{"formula": "Ag2PdO2", "sg": "Immm", "xc": "MS2", "volume [Å^3/atom]": 13.4, "measured": "volume 13.56 Å³/atom (diffraction)"}
{"formula": "PrAlO3", "sg": "R-3c", "xc": "PBE0", "formation enthalpy [eV/atom]": -3.41}
{"formula": "GdFeO3", "sg": "Pnma", "xc": "BLYP", "volume [Å^3/atom]": 12.1, "measured": "volume 11.50 Å³/atom (diffraction)"}
{"formula": "senarmontite (Sb2O3)", "xc": "r2SCAN0", "calculated E_g [eV]": 5.33, "measured": "optical gap 4.0 eV (roughly, for indirect transitions, at an unstated temperature, by optical measurements)"}